Within r²SCAN, the (010) surface of BaNiF4 [Cmc21] (7.2 Å film) is found to have a conduction band minimum below the vacuum level of 4.11 eV. A neutral native Te interstitial in NaZr2AsTe2 [R-3m] (24-atom cell, from the pure elements) was studied in GGA-PBEsol, where its energy of formation equals 2.40 eV. Within GGA-PBEsol, EuCoGe3 [I4mm] is found to have a lattice constant a of 4.242 Å and a c lattice constant of 9.773 Å. Experimentally, EuCoGe3 (I4mm) has a = 4.319, c = 9.885 Å (BaNiSn3-type tetragonal, single crystal, x-ray diffraction). Within r²SCAN, In on the Al site in Rb2LiAlF6 [P-3m1] (1 in 6) is found to have a substitution energy of 4.97 eV. Within HSE12+SOC, the (010) surface of SrInClBr2 [P21/m] (7.1 Å film) (remark: doubtful: it includes the strain energy of another functional's geometry) is found to have an E_surf of 0.18 J/m². K on the Ba site in Ba2SrMgO [P4/mmm] (1 in 12) was studied in BLYP (remark: doubtful: it includes the strain energy of another functional's geometry), where its substitution energy equals 0.52 eV. Within PBEsol+DMFT, Al on the Fe site in Fe4Co5 [I4/mmm] (1 in 12) is found to have a largest local d moment surviving at long times in the paramagnet of 2.310 μB and a highest instantaneous on-site magnetic moment of the d electrons of 2.621 μB. Within GGA-PBEsol, a neutral Li monovacancy (site 4 of 4) in Li4NbFe3O12 [P2] (40-atom cell, from the pure elements) (remark: not the ground state) is found to have an energy of formation of 4.77 eV.